Computed values

crystal & space group & functional & result & lab value \\
\hline
fcc Ir & Fm-3m & PBE & V/N 14.5 Å³ per atom & volume 14.15 Å³/atom (diffraction) \\
cubic Mg4 Sc1 Y3 & Im$\bar{3}$m & PET-OMat-S (machine-learned potential) & V/N 26.4 Å³ per atom & - \\
monoclinic Ge2 Hf1 N4 & P2$_{1}$/m & MACE-MPA-0 (machine-learned potential) & V/N 13.8 Å³ per atom & - \\
hexagonal ordered In$_{0.5}$Ga$_{0.5}$Te & P6$_{3}$mc & PBE+D3(BJ) & enthalpy of formation -0.26 eV per atom & - \\